PET-OMAD-S (machine-learned potential) run on CaMg3O4 (Cmmm) (remark: without LO-TO splitting) finished: ω_max(Γ) = 564 cm^-1
r2SCAN meta-GGA run on Mg3Zn5S8 (P3m1) (remark: without LO-TO splitting) finished: ω_max(Γ) = 426 cm^-1
HSE06+D3(BJ) run on Ti2MoS4Se2 (P-6m2) (remark: without LO-TO splitting) finished: ω_max(Γ) = 448 cm^-1
SevenNet-0+D3(BJ) (machine-learned potential) run on ScZr2NbO8 (I-4) (remark: without LO-TO splitting) finished: ω_max(Γ) = 762 cm^-1
r2SCAN meta-GGA run on In3SbSe2 (I4/mmm), +2.4% uniaxial strain along [110], other dimensions held (remark: without LO-TO splitting) finished: ω_max(Γ) = 154 cm^-1
r2SCAN meta-GGA run on Ta2Ti2GeSi (P4mm), on the lattice of Zr2Ti2GeSi (remark: without LO-TO splitting) finished: ω_max(Γ) = 358 cm^-1
r2SCAN meta-GGA run on PdGaSn (F-43m) (remark: without LO-TO splitting) finished: ω_max(Γ) = 164 cm^-1
PET-OMAD-S (machine-learned potential) run on InGa6As5Sb2 (Imm2), +2% biaxial strain in the (001) plane (remark: without LO-TO splitting) finished: ω_max(Γ) = 247 cm^-1
r2SCAN+D3(BJ) run on CdPSeS2 (C2/m) (remark: without LO-TO splitting) finished: ω_max(Γ) = 563 cm^-1
HSE06 hybrid DFT run on silver gallium selenide (AgGaSe2) (R-3m) (remark: without LO-TO splitting) finished: ω_max(Γ) = 219 cm^-1; vs measured: AgGaSe2 (I-42d): highest zone-centre phonon 252 cm⁻¹ (by infrared spectroscopy)
HSE06 hybrid DFT run on L12 TiRh3, +3% uniaxial strain along [001] (remark: without LO-TO splitting) finished: ω_max(Γ) = 230 cm^-1
PET-OMat-S (machine-learned potential) run on Mo2IrSi3 (P4/mmm), +2% biaxial strain in the (110) plane (remark: without LO-TO splitting) finished: ω_max(Γ) = 327 cm^-1